Relaxed structures from a DFT study of Fe on Sc's site in Sc2O3 (Ia-3)

They can include metastable forms and reference structures, such as a clean host or a free molecule. Learned potentials proposed many of the starting structures, and made any amorphous part.

A periodic cell (FeO48Sc31, charge -1, net moment 4 μB), relaxed in DD-RSH-CAM:
80
Lattice="0 0 -9.8336 0 9.8336 0 9.8336 0 0" pbc="T T T"
Sc 7.387 7.037 -9.823
Sc 2.441 7.733 -9.83
O 3.528 1.291 -8.894
O 6.293 3.622 -8.893
O 1.38 6.194 -8.896
O 8.402 8.504 -8.826
O 6.199 0.94 -8.455
O 8.84 1.411 -8.526
O 0.94 3.527 -8.545
O 3.622 3.974 -8.453
O 8.535 5.836 -8.457
O 5.858 6.293 -8.537
O 3.993 8.453 -8.539
O 1.325 8.823 -8.402
Sc 4.911 2.452 -7.737
Sc 9.83 7.39 -7.734
Sc 2.099 4.91 -7.383
Sc 7.021 4.91 -7.382
Sc 2.797 9.821 -7.391
Sc 7.732 9.831 -7.393
Sc 9.823 2.441 -7.041
Sc 4.921 7.378 -7.024
O 1.291 0.941 -6.308
O 8.535 3.971 -6.3
O 3.622 5.857 -6.304
O 6.21 8.889 -6.295
O 3.974 1.382 -6.214
O 5.855 3.531 -6.213
O 0.943 6.291 -6.212
O 8.894 8.45 -6.196
O 1.38 3.62 -5.864
O 6.301 6.21 -5.859
O 3.536 8.534 -5.862
O 8.452 1.298 -5.848
Sc 9.832 0 -4.92
Sc 2.452 2.1 -4.927
Sc 7.378 2.813 -4.915
Sc 4.915 4.916 -4.919
Sc 9.832 4.917 -4.92
Sc 2.453 7.021 -4.922
Sc 7.379 7.732 -4.913
Sc 4.915 9.832 -4.919
O 6.294 1.298 -3.977
O 3.529 3.623 -3.98
O 8.451 6.213 -3.974
O 1.378 8.537 -3.99
O 0.938 1.381 -3.643
O 8.889 3.542 -3.626
O 3.976 6.302 -3.626
O 5.858 8.451 -3.625
O 3.621 0.944 -3.543
O 6.209 3.977 -3.534
O 1.296 5.86 -3.539
O 8.541 8.891 -3.531
Sc 4.909 2.455 -2.816
Sc 0.009 7.391 -2.796
Sc 2.812 4.924 -2.456
Sc 7.731 4.922 -2.455
Sc 2.1 0.001 -2.445
Sc 7.035 0.011 -2.448
Sc 0.002 2.443 -2.104
Sc 4.919 7.38 -2.103
O 8.506 1.01 -1.437
O 1.297 3.996 -1.383
O 6.21 5.86 -1.384
O 3.634 8.893 -1.382
O 5.838 1.38 -1.301
O 3.973 3.538 -1.302
O 8.89 6.306 -1.293
O 0.99 8.424 -1.312
O 1.43 1.329 -1.012
O 8.451 3.639 -0.942
O 3.539 6.212 -0.944
O 6.303 8.542 -0.945
Sc 4.916 0 -0.002
Fe 9.832 0 -0.002
Sc 7.389 2.099 -0.009
Sc 2.444 2.798 -0.014
Sc 0 4.917 -0.003
Sc 4.915 4.916 -0.003

A periodic cell (FeO48Sc31, charge -2, net moment 3 μB), relaxed in DD-RSH-CAM with forces of up to 0.10 eV/Å left:
80
Lattice="0 0 -9.8336 0 9.8336 0 9.8336 0 0" pbc="T T T"
Sc 7.386 7.032 -9.822
O 3.527 1.291 -8.891
O 6.297 3.622 -8.895
O 1.387 6.194 -8.901
O 8.398 8.506 -8.831
O 8.844 1.414 -8.525
O 0.942 3.525 -8.545
O 8.541 5.839 -8.455
O 5.855 6.304 -8.542
O 3.99 8.452 -8.544
O 6.195 0.936 -8.448
O 3.622 3.977 -8.45
O 1.322 8.831 -8.404
Sc 4.913 2.456 -7.739
Sc 9.831 7.396 -7.742
Sc 2.096 4.914 -7.383
Sc 7.021 4.916 -7.384
Sc 2.799 9.82 -7.389
Sc 7.738 9.83 -7.399
Sc 9.821 2.442 -7.037
Sc 4.917 7.38 -7.024
O 1.291 0.944 -6.31
O 8.538 3.974 -6.31
O 3.62 5.859 -6.303
O 6.209 8.892 -6.298
O 3.977 1.386 -6.213
O 5.861 3.532 -6.214
O 0.939 6.293 -6.214
O 8.898 8.445 -6.195
O 1.383 3.622 -5.861
O 6.3 6.212 -5.862
O 3.527 8.539 -5.859
O 8.449 1.291 -5.848
Sc 4.915 0 -4.919
Sc 9.832 0 -4.919
Sc 2.452 2.098 -4.922
Sc 7.382 2.812 -4.916
Sc 4.916 4.916 -4.919
Sc 9.832 4.917 -4.92
Sc 2.449 7.021 -4.922
Sc 7.379 7.735 -4.916
O 6.305 1.294 -3.98
O 3.531 3.621 -3.976
O 8.447 6.211 -3.978
O 1.382 8.542 -3.99
O 0.933 1.387 -3.643
O 8.893 3.54 -3.625
O 3.971 6.3 -3.625
O 5.854 8.447 -3.626
O 3.622 0.942 -3.54
O 6.211 3.974 -3.535
O 1.293 5.859 -3.529
O 8.54 8.889 -3.529
Sc 4.915 2.453 -2.814
Sc 0.01 7.39 -2.802
Sc 2.81 4.918 -2.454
Sc 7.735 4.919 -2.456
Sc 2.094 0.002 -2.44
Sc 7.032 0.013 -2.449
Sc -0.001 2.437 -2.096
Sc 4.917 7.377 -2.1
O 8.509 1.001 -1.435
O 1.291 3.994 -1.384
O 6.209 5.856 -1.389
O 3.636 8.897 -1.391
O 5.84 1.381 -1.294
O 3.976 3.529 -1.297
O 8.889 6.309 -1.294
O 0.987 8.419 -1.313
O 1.433 1.327 -1.007
O 8.445 3.639 -0.937
O 3.535 6.21 -0.943
O 6.304 8.542 -0.948
Sc 4.916 0 -0.002
Fe 9.833 0 -0.002
Sc 7.394 2.093 -0.006
Sc 2.445 2.801 -0.016
Sc -0.001 4.917 -0.003
Sc 4.916 4.916 -0.002
Sc 2.437 7.74 0

A periodic cell (FeO48Sc31, charge -3, net moment 2 μB), relaxed in DD-RSH-CAM:
80
Lattice="0 0 -9.8336 0 9.8336 0 9.8336 0 0" pbc="T T T"
Sc 7.381 7.046 -9.803
Sc 2.432 7.727 -9.821
Sc 2.357 2.734 -9.734
Fe 0.437 0.436 -9.396
O 3.653 1.321 -8.95
O 6.282 3.625 -8.901
O 1.38 6.199 -8.905
O 8.307 8.464 -8.728
O 6.198 0.928 -8.454
O 8.715 1.532 -8.477
O 0.884 3.653 -8.513
O 8.52 5.826 -8.461
O 5.837 6.292 -8.531
O 4.009 8.477 -8.542
O 3.604 3.972 -8.432
O 1.356 8.714 -8.301
Sc 4.932 2.449 -7.752
Sc 9.795 7.404 -7.726
Sc 2.733 0.099 -7.477
Sc 7.727 0.013 -7.401
Sc 2.082 4.932 -7.384
Sc 7.024 4.907 -7.38
Sc 0.099 2.357 -7.101
Sc 4.905 7.409 -7.02
O 8.525 4.002 -6.278
O 3.62 5.86 -6.296
O 6.211 8.903 -6.288
O 1.32 0.884 -6.181
O 3.971 1.401 -6.23
O 5.86 3.538 -6.214
O 0.932 6.284 -6.208
O 8.892 8.439 -6.154
O 1.401 3.604 -5.863
O 6.294 6.219 -5.854
O 8.477 1.292 -5.825
O 3.555 8.525 -5.832
Sc 2.449 2.082 -4.902
Sc 7.408 2.814 -4.929
Sc 4.917 4.917 -4.917
Sc 9.831 4.898 -4.931
Sc 2.454 7.025 -4.926
Sc 7.381 7.732 -4.905
Sc 4.902 9.832 -4.936
Sc 9.829 9.829 -4.891
O 6.291 1.304 -3.996
O 3.537 3.62 -3.974
O 8.448 6.203 -3.98
O 1.373 8.521 -4.008
O 3.624 0.933 -3.551
O 0.928 1.381 -3.635
O 8.903 3.545 -3.622
O 3.98 6.293 -3.614
O 5.854 8.45 -3.631
O 6.219 3.98 -3.54
O 1.304 5.838 -3.543
O 8.536 8.87 -3.504
Sc 4.907 2.454 -2.809
Sc 0.031 7.381 -2.787
Sc 7.046 0.032 -2.452
Sc 7.732 4.928 -2.453
Sc 2.814 4.904 -2.425
Sc 2.107 9.797 -2.43
Sc 0.013 2.432 -2.105
Sc 4.928 7.382 -2.102
O 8.463 1.107 -1.525
O 1.292 4.009 -1.357
O 6.202 5.854 -1.385
O 1.106 8.309 -1.37
O 3.679 8.892 -1.395
O 5.825 1.373 -1.312
O 4.001 3.555 -1.308
O 8.869 6.329 -1.298
O 1.532 1.357 -1.118
O 6.328 8.536 -0.964
O 8.439 3.679 -0.942
O 3.546 6.212 -0.932
Sc 7.404 2.108 -0.037
Sc 4.898 4.903 -0.002
Sc 9.829 4.943 -0.005
Sc 4.942 9.829 -0.004

A periodic cell (FeO48Sc31, charge -3, net moment 4 μB), relaxed in DD-RSH-CAM with forces of up to 0.12 eV/Å left:
80
Lattice="0 0 -9.8336 0 9.8336 0 9.8336 0 0" pbc="T T T"
Sc 7.377 7.046 -9.805
Sc 2.447 7.749 -9.813
Sc 4.962 9.819 -9.829
Fe 0.123 0.118 -9.726
Sc 2.308 2.682 -9.617
O 3.708 1.327 -9.024
O 6.297 3.631 -8.893
O 1.388 6.232 -8.896
O 8.384 8.51 -8.8
O 8.802 1.429 -8.511
O 0.814 3.707 -8.51
O 8.52 5.869 -8.46
O 5.843 6.312 -8.531
O 3.985 8.485 -8.541
O 6.229 0.938 -8.444
O 3.598 3.986 -8.444
O 1.307 8.8 -8.382
Sc 4.925 2.463 -7.756
Sc 9.822 7.405 -7.727
Sc 2.673 0.226 -7.535
Sc 7.742 0.015 -7.381
Sc 2.077 4.926 -7.371
Sc 7.023 4.93 -7.368
Sc 0.22 2.305 -7.157
Sc 4.883 7.419 -7.012
O 3.611 5.851 -6.292
O 6.218 8.901 -6.295
O 3.984 1.389 -6.238
O 5.851 3.541 -6.221
O 8.486 4.071 -6.239
O 0.939 6.295 -6.199
O 8.888 8.44 -6.167
O 1.323 0.814 -6.13
O 8.482 1.293 -5.84
O 1.391 3.6 -5.85
O 6.279 6.229 -5.848
O 3.598 8.483 -5.756
Sc 9.817 0.006 -4.872
Sc 2.463 2.08 -4.912
Sc 7.421 2.82 -4.947
Sc 4.913 4.913 -4.92
Sc 9.825 4.895 -4.932
Sc 2.464 7.024 -4.901
Sc 7.376 7.726 -4.907
Sc 4.902 9.826 -4.94
O 6.314 1.302 -3.986
O 3.541 3.613 -3.982
O 8.448 6.21 -3.965
O 1.374 8.521 -3.956
O 0.939 1.391 -3.611
O 8.903 3.539 -3.613
O 6.23 3.986 -3.553
O 3.986 6.28 -3.603
O 5.867 8.449 -3.623
O 3.636 0.943 -3.541
O 1.301 5.847 -3.52
O 8.535 8.866 -3.498
Sc 4.933 2.466 -2.809
Sc 0.022 7.38 -2.788
Sc 7.047 0.023 -2.456
Sc 7.728 4.925 -2.456
Sc 2.82 4.887 -2.413
Sc 2.113 9.83 -2.437
Sc 0.024 2.451 -2.089
Sc 4.926 7.377 -2.106
O 8.53 1.014 -1.436
O 6.209 5.866 -1.384
O 3.66 8.889 -1.393
O 5.883 1.375 -1.31
O 4.072 3.596 -1.347
O 1.293 3.996 -1.349
O 8.868 6.336 -1.297
O 1.011 8.415 -1.312
O 1.46 1.327 -1.056
O 6.333 8.536 -0.967
O 8.443 3.657 -0.944
O 3.534 6.223 -0.93
Sc 7.409 2.101 -0.004
Sc 4.896 4.902 -0.007
Sc 0.003 4.963 -0.015

A periodic cell (FeO48Sc31, charge +1, net moment 2 μB), relaxed in DD-RSH-CAM:
80
Lattice="0 0 -9.8336 0 9.8336 0 9.8336 0 0" pbc="T T T"
Sc 7.39 2.073 -9.82
Sc 2.455 2.81 -9.795
O 8.573 8.614 -9.028
O 3.558 1.304 -8.898
O 6.315 3.617 -8.894
O 1.379 6.249 -8.895
O 9.013 1.273 -8.605
O 5.863 6.317 -8.554
O 1.218 9.024 -8.573
O 6.247 0.938 -8.455
O 0.937 3.562 -8.531
O 8.538 5.913 -8.461
O 3.919 8.46 -8.543
O 3.62 3.973 -8.449
Sc 0.011 7.387 -7.762
Sc 4.936 2.469 -7.725
Sc 2.807 0.039 -7.378
Sc 2.11 4.936 -7.366
Sc 7.027 4.93 -7.381
Sc 7.761 9.825 -7.389
Sc 0.035 2.457 -7.028
Sc 4.901 7.378 -7.032
O 1.302 0.939 -6.275
O 8.549 3.972 -6.317
O 3.619 5.867 -6.295
O 8.893 8.452 -6.253
O 6.215 8.891 -6.319
O 3.973 1.387 -6.217
O 5.866 3.541 -6.216
O 0.941 6.316 -6.219
O 8.458 1.294 -5.91
O 1.386 3.62 -5.861
O 6.291 6.214 -5.871
O 3.517 8.551 -5.866
Sc 4.916 0 -4.919
Sc 9.833 -0.001 -4.919
Sc 2.47 2.11 -4.901
Sc 7.375 2.804 -4.932
Sc -0.001 4.916 -4.919
Sc 4.915 4.916 -4.919
Sc 2.456 7.027 -4.907
Sc 7.361 7.724 -4.938
O 6.314 1.282 -3.972
O 3.54 3.619 -3.967
O 8.445 6.213 -3.978
O 1.374 8.538 -3.929
O 0.938 1.382 -3.586
O 8.89 3.517 -3.619
O 3.965 6.292 -3.622
O 5.858 8.446 -3.621
O 8.529 8.894 -3.563
O 3.616 0.942 -3.519
O 6.212 3.966 -3.543
O 1.282 5.862 -3.521
Sc 4.93 2.455 -2.807
Sc 9.796 7.376 -2.811
Sc 2.069 0.008 -2.45
Sc 2.804 4.903 -2.458
Sc 7.722 4.897 -2.473
Sc 7.024 9.793 -2.46
Sc 9.82 2.446 -2.076
Sc 4.896 7.364 -2.112
O 1.293 3.919 -1.377
O 6.212 5.859 -1.39
O 3.584 8.895 -1.384
O 8.613 0.809 -1.265
O 5.912 1.373 -1.296
O 3.969 3.516 -1.284
O 8.894 6.271 -1.307
O 0.819 8.559 -1.234
O 8.452 3.583 -0.943
O 3.516 6.216 -0.945
O 6.274 8.529 -0.94
O 1.258 1.219 -0.81
Fe 9.833 0 -0.002
Sc 4.915 4.917 -0.002
Sc 9.832 4.916 -0.003
Sc 7.376 7.023 -0.044
Sc 2.442 7.76 -0.018
Sc 4.915 9.832 -0.003

A periodic cell (FeO48Sc31, charge +1, net moment 4 μB), relaxed in DD-RSH-CAM:
80
Lattice="0 0 -9.8336 0 9.8336 0 9.8336 0 0" pbc="T T T"
Sc 7.38 2.096 -9.796
Sc 2.463 2.822 -9.794
O 8.555 8.608 -9.004
O 3.545 1.306 -8.901
O 6.304 3.624 -8.887
O 1.378 6.244 -8.895
O 5.86 6.315 -8.554
O 1.232 8.992 -8.551
O 8.928 1.357 -8.544
O 0.941 3.558 -8.534
O 3.616 3.975 -8.453
O 8.535 5.907 -8.459
O 3.919 8.46 -8.545
O 6.221 0.94 -8.447
Sc 4.927 2.468 -7.724
Sc 0.006 7.374 -7.748
Sc 2.814 0.04 -7.371
Sc 7.746 0.025 -7.366
Sc 2.103 4.931 -7.367
Sc 7.024 4.928 -7.374
Sc 0.01 2.463 -7.025
Sc 4.904 7.382 -7.031
O 1.297 0.94 -6.286
O 8.541 3.978 -6.308
O 3.618 5.865 -6.3
O 8.887 8.46 -6.253
O 6.213 8.894 -6.311
O 3.969 1.385 -6.218
O 5.86 3.539 -6.215
O 0.939 6.314 -6.221
O 8.453 1.296 -5.87
O 1.385 3.624 -5.857
O 6.291 6.216 -5.872
O 3.522 8.55 -5.869
Sc 4.915 -0.001 -4.919
Sc 9.832 0 -4.92
Sc 2.463 2.108 -4.904
Sc 7.371 2.81 -4.924
Sc 4.916 4.917 -4.919
Sc 9.832 4.917 -4.92
Sc 2.46 7.023 -4.915
Sc 7.368 7.724 -4.935
O 6.309 1.283 -3.97
O 3.54 3.617 -3.967
O 8.446 6.209 -3.981
O 1.377 8.537 -3.969
O 0.944 1.373 -3.584
O 8.892 3.52 -3.617
O 3.971 6.293 -3.624
O 5.862 8.448 -3.621
O 8.534 8.893 -3.553
O 3.619 0.94 -3.528
O 6.213 3.968 -3.539
O 1.29 5.854 -3.531
Sc 4.928 2.451 -2.806
Sc 9.821 7.369 -2.813
Sc 2.808 4.906 -2.464
Sc 7.727 4.902 -2.471
Sc 2.086 9.806 -2.473
Sc 7.017 9.793 -2.468
Sc 9.825 2.46 -2.091
Sc 4.904 7.365 -2.116
O 1.296 3.925 -1.38
O 6.215 5.859 -1.385
O 3.611 8.894 -1.391
O 8.6 0.842 -1.287
O 5.913 1.373 -1.294
O 3.971 3.517 -1.284
O 8.889 6.274 -1.305
O 0.903 8.476 -1.295
O 3.527 6.209 -0.95
O 8.453 3.59 -0.944
O 6.286 8.527 -0.939
O 1.275 1.224 -0.834
Sc 4.916 0 -0.002
Sc 4.916 4.916 -0.003
Sc 9.833 4.917 -0.002
Sc 7.368 7.012 -0.044
Sc 2.451 7.738 -0.042
Fe 9.832 9.832 -0.002

A periodic cell (FeO48Sc31, charge +3, net moment 6 μB), relaxed in HSE06 with forces of up to 0.18 eV/Å left:
80
Lattice="0 0 -9.8336 0 9.8336 0 9.8336 0 0" pbc="T T T"
Fe 9.794 0.063 -9.762
Sc 7.38 2.1 -9.794
Sc 2.455 2.817 -9.799
Sc 2.517 7.692 -9.813
O 8.558 8.664 -9.03
O 3.522 1.29 -8.917
O 1.399 6.246 -8.883
O 6.324 3.643 -8.801
O 5.879 6.358 -8.58
O 1.214 9.052 -8.582
O 6.208 0.925 -8.463
O 8.921 1.388 -8.527
O 0.931 3.559 -8.542
O 3.61 3.976 -8.467
O 8.562 5.95 -8.475
O 3.931 8.455 -8.538
Sc 4.89 2.43 -7.815
Sc 0.031 7.416 -7.752
Sc 7.108 5.032 -7.46
Sc 2.797 0.04 -7.384
Sc 7.734 0.023 -7.359
Sc 2.105 4.936 -7.366
Sc 0.007 2.469 -7.019
Sc 4.901 7.379 -7.038
O 1.314 0.954 -6.291
O 8.456 3.958 -6.31
O 3.623 5.869 -6.292
O 8.89 8.457 -6.255
O 6.208 8.876 -6.321
O 4.017 1.459 -6.21
O 0.926 6.334 -6.219
O 5.764 3.351 -6.134
O 8.468 1.281 -5.854
O 1.366 3.637 -5.863
O 6.298 6.148 -5.896
O 3.505 8.579 -5.868
Sc 0.007 0.005 -4.926
Sc 2.46 2.149 -4.913
Sc 9.826 4.912 -4.935
Sc 4.889 4.975 -4.859
Sc 2.454 7.032 -4.925
Sc 7.36 7.716 -4.949
Sc 4.937 9.83 -4.93
Sc 7.435 2.759 -4.848
O 6.326 1.273 -3.956
O 3.544 3.638 -3.969
O 8.417 6.183 -4.001
O 1.398 8.55 -3.897
O 0.956 1.4 -3.593
O 8.91 3.498 -3.603
O 1.281 5.831 -3.558
O 3.958 6.308 -3.621
O 5.856 8.437 -3.635
O 8.532 8.891 -3.569
O 3.636 0.957 -3.533
O 6.222 3.972 -3.536
Sc 9.789 7.32 -2.919
Sc 4.946 2.471 -2.796
Sc 2.167 0.051 -2.542
Sc 2.797 4.894 -2.459
Sc 7.717 4.896 -2.472
Sc 7.019 9.783 -2.468
Sc 9.822 2.441 -2.076
Sc 4.902 7.362 -2.12
O 1.292 3.896 -1.385
O 6.236 5.868 -1.396
O 3.547 8.877 -1.396
O 5.919 1.392 -1.288
O 3.979 3.511 -1.277
O 8.947 6.346 -1.306
O 8.605 0.807 -1.218
O 0.811 8.255 -1.234
O 6.262 8.54 -0.951
O 8.441 3.613 -0.931
O 3.54 6.194 -0.939
O 1.253 1.107 -0.826
Sc 7.372 7.064 -0.067
Sc 4.914 0 -0.017
Sc 0.023 4.918 -0.015
Sc 4.923 4.925 -0.006

A periodic cell (FeO48Sc31, charge +2, net moment 5 μB), relaxed in HSE06:
80
Lattice="0 0 -9.8336 0 9.8336 0 9.8336 0 0" pbc="T T T"
Sc 7.299 2.157 -9.793
Sc 2.467 2.808 -9.785
Sc 0.004 4.913 -9.821
Sc 4.902 4.93 -9.832
Sc 2.475 7.739 -9.802
Fe 0.072 9.791 -9.776
Sc 4.913 9.826 -9.821
O 8.6 8.615 -9.043
O 3.546 1.294 -8.896
O 6.313 3.631 -8.889
O 1.391 6.211 -8.895
O 9.015 1.256 -8.735
O 5.866 6.318 -8.553
O 0.934 3.538 -8.532
O 8.541 5.911 -8.457
O 3.973 8.451 -8.54
O 6.242 0.958 -8.439
O 3.62 3.971 -8.44
O 1.303 8.925 -8.442
Sc 4.913 2.47 -7.704
Sc 0.04 7.367 -7.729
Sc 2.816 0.015 -7.361
Sc 2.115 4.928 -7.356
Sc 7.03 4.947 -7.368
Sc 7.747 9.815 -7.391
Sc 0.049 2.473 -7.022
Sc 4.907 7.371 -7.027
O 1.294 0.943 -6.281
O 8.553 3.975 -6.331
O 3.624 5.864 -6.296
O 6.215 8.895 -6.336
O 3.969 1.399 -6.203
O 5.863 3.546 -6.217
O 0.949 6.314 -6.2
O 8.887 8.449 -6.229
O 8.448 1.293 -5.949
O 1.381 3.62 -5.858
O 6.306 6.219 -5.859
O 3.513 8.547 -5.857
Sc 0.004 0.009 -4.922
Sc 4.897 0.004 -4.936
Sc 2.467 2.112 -4.899
Sc 7.366 2.809 -4.947
Sc 4.912 4.919 -4.917
Sc 9.832 4.93 -4.925
Sc 2.459 7.028 -4.895
Sc 7.35 7.722 -4.946
O 6.285 1.289 -4.005
O 3.533 3.624 -3.97
O 8.443 6.242 -3.969
O 1.371 8.543 -3.907
O 0.952 1.393 -3.59
O 8.893 3.538 -3.641
O 3.964 6.294 -3.615
O 5.833 8.425 -3.65
O 3.615 0.935 -3.503
O 6.212 3.969 -3.542
O 1.273 5.862 -3.505
O 8.535 8.946 -3.496
Sc 4.916 2.472 -2.817
Sc 9.794 7.363 -2.797
Sc 2.807 4.907 -2.458
Sc 7.715 4.905 -2.48
Sc 6.916 9.789 -2.518
Sc 2.083 0.007 -2.445
Sc 0.022 2.516 -2.145
Sc 4.888 7.358 -2.105
O 8.6 0.812 -1.592
O 1.301 3.926 -1.378
O 6.211 5.855 -1.389
O 3.578 8.891 -1.372
O 5.932 1.397 -1.288
O 3.976 3.51 -1.276
O 8.899 6.26 -1.299
O 0.806 8.556 -1.172
O 8.445 3.543 -0.958
O 3.517 6.209 -0.935
O 6.271 8.535 -0.941
O 1.24 1.201 -0.783
Sc 7.372 7.019 -0.049

A periodic cell (FeO48Sc31, charge -3, net moment 4 μB), relaxed in HSE06 with forces of up to 0.11 eV/Å left:
80
Lattice="0 0 -9.8336 0 9.8336 0 9.8336 0 0" pbc="T T T"
Sc 7.382 7.054 -9.803
Sc 2.44 7.75 -9.819
Fe 0.227 0.223 -9.644
Sc 2.315 2.702 -9.648
O 3.689 1.323 -9.015
O 6.299 3.632 -8.896
O 1.389 6.221 -8.903
O 8.379 8.516 -8.801
O 8.781 1.456 -8.497
O 0.824 3.688 -8.515
O 8.519 5.861 -8.453
O 5.839 6.316 -8.535
O 3.991 8.481 -8.548
O 6.217 0.931 -8.44
O 3.604 3.988 -8.428
O 1.319 8.778 -8.359
Sc 4.927 2.462 -7.755
Sc 9.813 7.404 -7.734
Sc 2.691 0.194 -7.529
Sc 7.74 0.009 -7.387
Sc 2.077 4.93 -7.373
Sc 7.024 4.921 -7.371
Sc 0.187 2.317 -7.136
Sc 4.885 7.418 -7.017
O 8.513 4.037 -6.27
O 3.617 5.855 -6.3
O 6.21 8.898 -6.3
O 1.317 0.825 -6.152
O 3.985 1.404 -6.233
O 5.854 3.533 -6.213
O 0.935 6.298 -6.198
O 8.886 8.432 -6.167
O 8.477 1.286 -5.836
O 1.406 3.606 -5.847
O 6.289 6.22 -5.846
O 3.562 8.513 -5.794
Sc 9.821 0 -4.878
Sc 2.461 2.08 -4.91
Sc 7.418 2.815 -4.945
Sc 4.911 4.912 -4.921
Sc 9.828 4.893 -4.93
Sc 2.46 7.026 -4.911
Sc 7.374 7.726 -4.906
Sc 4.903 9.829 -4.943
O 6.32 1.297 -3.987
O 3.533 3.619 -3.977
O 8.444 6.205 -3.971
O 1.38 8.521 -3.966
O 0.931 1.393 -3.624
O 8.9 3.532 -3.619
O 3.987 6.29 -3.613
O 5.86 8.445 -3.627
O 3.639 0.939 -3.54
O 6.22 3.987 -3.543
O 1.296 5.845 -3.514
O 8.54 8.867 -3.499
Sc 4.925 2.461 -2.807
Sc 0.026 7.388 -2.776
Sc 7.727 4.923 -2.457
Sc 7.06 0.026 -2.446
Sc 2.815 4.889 -2.416
Sc 2.11 9.822 -2.439
Sc 0.02 2.442 -2.087
Sc 4.925 7.374 -2.107
O 8.544 1.006 -1.425
O 1.286 4.002 -1.353
O 6.203 5.858 -1.389
O 3.662 8.887 -1.401
O 5.877 1.382 -1.31
O 4.037 3.563 -1.32
O 8.867 6.335 -1.293
O 1.01 8.418 -1.302
O 1.493 1.342 -1.087
O 6.333 8.538 -0.967
O 8.434 3.657 -0.944
O 3.529 6.215 -0.932
Sc 7.41 2.096 -0.005
Sc 4.891 4.902 -0.004
Sc 9.832 4.957 -0.012
Sc 4.958 9.822 0

A periodic cell (FeO48Sc31, charge +3, net moment 4 μB), relaxed in DD-RSH-CAM with forces of up to 0.12 eV/Å left:
80
Lattice="0 0 -9.8336 0 9.8336 0 9.8336 0 0" pbc="T T T"
Sc 2.454 2.81 -9.816
Sc 2.529 7.706 -9.769
Sc 7.356 2.18 -9.731
Fe 0.022 0.015 -9.616
O 3.519 1.28 -8.936
O 1.4 6.229 -8.886
O 8.482 8.597 -8.917
O 6.311 3.643 -8.769
O 8.917 1.365 -8.57
O 5.894 6.343 -8.571
O 6.198 0.943 -8.464
O 0.939 3.545 -8.546
O 3.607 3.956 -8.476
O 8.569 5.915 -8.484
O 3.982 8.452 -8.541
O 1.29 8.939 -8.451
Sc 4.853 2.405 -7.808
Sc 0.024 7.394 -7.722
Sc 7.124 5.045 -7.456
Sc 2.806 0.009 -7.364
Sc 2.112 4.924 -7.37
Sc 7.712 9.823 -7.358
Sc 0.007 2.463 -7.026
Sc 4.909 7.363 -7.035
O 1.31 0.957 -6.301
O 8.454 3.953 -6.303
O 3.624 5.861 -6.281
O 6.208 8.86 -6.319
O 3.99 1.423 -6.231
O 0.937 6.311 -6.214
O 8.889 8.448 -6.221
O 5.754 3.34 -6.118
O 8.476 1.281 -5.866
O 1.355 3.633 -5.876
O 6.304 6.146 -5.893
O 3.515 8.555 -5.865
Sc 4.921 0 -4.955
Sc 0.01 0.006 -4.934
Sc 2.465 2.155 -4.939
Sc 9.83 4.92 -4.937
Sc 2.446 7.032 -4.919
Sc 7.366 7.71 -4.947
Sc 7.459 2.758 -4.847
Sc 4.893 4.994 -4.846
O 6.299 1.278 -3.992
O 3.56 3.642 -3.974
O 8.433 6.2 -3.989
O 1.381 8.546 -3.887
O 5.827 8.425 -3.658
O 0.974 1.418 -3.637
O 8.913 3.531 -3.616
O 6.234 3.969 -3.55
O 3.953 6.304 -3.61
O 8.519 8.888 -3.564
O 3.648 0.969 -3.547
O 1.281 5.844 -3.548
Sc 9.777 7.333 -2.901
Sc 4.954 2.486 -2.812
Sc 2.178 0.074 -2.555
Sc 2.805 4.903 -2.46
Sc 7.716 4.911 -2.464
Sc 6.964 9.759 -2.545
Sc 0.046 2.508 -2.133
Sc 4.894 7.363 -2.108
O 8.52 0.93 -1.475
O 1.318 3.922 -1.381
O 6.227 5.862 -1.391
O 3.538 8.879 -1.375
O 6.01 1.411 -1.297
O 3.997 3.514 -1.283
O 8.945 6.335 -1.305
O 0.699 8.356 -1.135
O 6.257 8.542 -0.981
O 1.224 1.121 -0.938
O 8.456 3.608 -0.939
O 3.542 6.202 -0.929
Sc 0.034 4.927 -0.009
Sc 4.918 4.938 -0.001
Sc 7.39 7.079 -0.049
Sc 4.93 9.821 -0.014
